Calculated properties

- monoclinic Ag3Cu7 in C2/m: PET-MAD-S 1.6 (machine-learned potential) bulk modulus 119 GPa
- rhombohedral Fe2Sb3 in R-3c: DFT-PBEsol density of states within about 0.2 eV of the Fermi level 0.745 states/eV per atom, spin polarisation near the Fermi level -24.95 %, largest spin moment on one atom 0.516 μB, magnetocrystalline anisotropy (positive for an easy axis) 0.043 meV/atom, magnetocrystalline anisotropy per volume (positive for an easy axis) 0.367 MJ/m³, orbital moment of the most magnetic element 0.027 μB
- monoclinic Cs2HfF4Cl2 in C2/m: PET-MAD-S 1.6 (machine-learned potential) bulk modulus 15 GPa
- tetragonal cesium lead tribromide, -3% [001] uniaxial strain: PET-MAD-S 1.6 (machine-learned potential) volume 40.2 Å³/atom [experiment: unstrained CsPbBr3 (Pnma): volume 39.66 Å³/atom (293 K, diffraction)]
- orthorhombic Pt3Pd2In in Fddd: DFT-PBEsol density of states within about 0.4 eV of the Fermi level 0.832 states/eV per atom
- monoclinic FeTaTe3 in P2_1/m, ↑↓↑↓ spin stacking of (010) planes: rev-vdW-DF2 density 8.082 g/cm³, mean distance to the nearest neighbour 2.657 Å
- orthorhombic B5PBi2Sb2 in Imm2: PET-OMAD-S (machine-learned potential) shear modulus (Hill average) 63.78 GPa, Young's modulus (Hill average) 157.3 GPa, Poisson's ratio (Hill average) 0.233, longitudinal speed of sound in a polycrystal 5.044 km/s, transverse speed of sound in a polycrystal 2.977 km/s, elastic Debye temperature 380.3 K
- orthorhombic HfWTi2Si4 in Pmm2, at p = 9 GPa: PET-MAD-S 1.6 (machine-learned potential) volume 14.6 Å³/atom
- triclinic SrCaPdNiAs4 in P1: DFT (r2SCAN) volume 20.5 Å³/atom
- trigonal TlSnSbBr6 in P312: DD-r2SCANH calculated band gap 3.45 eV
- rhombohedral KLiTlP in R3m: hybrid DFT (HSE06) (remark: doubtful) electron effective mass 0.34 m_e
- CuPN2 in I-42d, +1.2% biaxial strain in the (001) plane: DFT-PBEsol onset of strong absorption (10 per μm) 3.005 eV, reflectance at 589 nm 23.17 %, refractive index at 589 nm 2.856, extinction coefficient at 589 nm 0.023, refractive index at 193 nm 2.347, extinction coefficient at 193 nm 0.796
- rhombohedral ZrTaFe3Co in R3m: PET-OMat-S (machine-learned potential) bulk modulus 130 GPa
- NbCu7 in Fm-3m, +0.8% biaxial strain in the (001) plane: DFT (r2SCAN) (remark: doubtful) density of states within about 0.2 eV of the Fermi level 0.444 states/eV per atom, largest spin moment on one atom 1.038 μB
- rhombohedral Sr3Sb2O4Te2 in R-3m: rVV10 (remark: without LO-TO splitting) highest zone-center phonon 392 cm-1
- tetragonal CsNa2VSe4 in I-42m: hybrid DFT (HSE06) formation energy -1.08 eV/atom
- CuAl6 in C2/m, at 10 GPa: DFT (r2SCAN) density of states within about 0.2 eV of the Fermi level 0.287 states/eV per atom
- monoclinic ordered Hg0.5Cd0.5S0.5Te0.25Se0.25 in Cm, Cm atomic arrangement: Stillinger-Weber (force field) volume 27.7 Å³/atom
- rhombohedral V3Mo3Sn2 in R-3: SevenNet-l3i5 (machine-learned potential) volume 16.1 Å³/atom
- rhombohedral GaAl4N2P3 in R3m, at the lattice parameters of GaAl4N2As3: DFT (LDA) calculated band gap 0.00 eV
- vacancy-ordered double perovskite cesium hexabromotellurate in Fm-3m: DFT-PBEsol Poisson's ratio (Hill average) 0.265, longitudinal speed of sound in a polycrystal 2.118 km/s, transverse speed of sound in a polycrystal 1.197 km/s, elastic Debye temperature 120.4 K
- trigonal Sr3Ag2Zn2Sb4 in P-3m1: DFT-PBEsol density 6.079 g/cm³, mean distance to the nearest neighbour 2.896 Å, lattice constant a 4.648 Å, lattice constant c 16.01 Å, mean distance from the Ag site to its 3 nearest neighbours 2.685 Å
- orthorhombic LuSe5 in Cmcm, biaxial ε_∥ = -1.5%, (010) plane: optB88-vdW density of states within about 0.4 eV of the Fermi level 0.451 states/eV per atom
- ZrCr4Co in P4/mmm: DFT (r2SCAN) (remark: doubtful) formation energy 0.20 eV/atom
- cubic Cs2RbIrO6 in Fm-3m: DFT-PBEsol electron effective mass 1.09 m_e
- triclinic Cu2AlBS4 in P1: DFT-PBEsol hole mass (harmonic mean over directions) 0.635 m_e, median energy of the optical transitions 5.100 eV, energy relative to the I-4 order 58.27 meV/atom
- orthorhombic Ca3GdNP2 in Immm: optPBE-vdW largest spin moment on one atom 6.739 μB
- cubic LiTiIrSi in F-43m: SCAN+rVV10 formation energy -1.00 eV/atom
- Y2Pd6In in P-3m1: DFT (r2SCAN) formation energy -0.77 eV/atom
- Mg4CdHgTe6 in P1: hybrid DFT (HSE06) calculated band gap 2.27 eV
- rhombohedral CsIO3 (cesium iodate) in R3m: BLYP hole mass (harmonic mean over directions) 1.274 m_e
- Bi2Ir2O7 in Fd-3m: optB88-vdW density of states within about 0.4 eV of the Fermi level 0.350 states/eV per atom